First-principles data

crystal  symmetry  method  volume [Å³ per atom]  experiment
Tl2CeP2S7  P2_1/c  HSEsol  25  volume 25.06 Å³/atom (175 K, diffraction)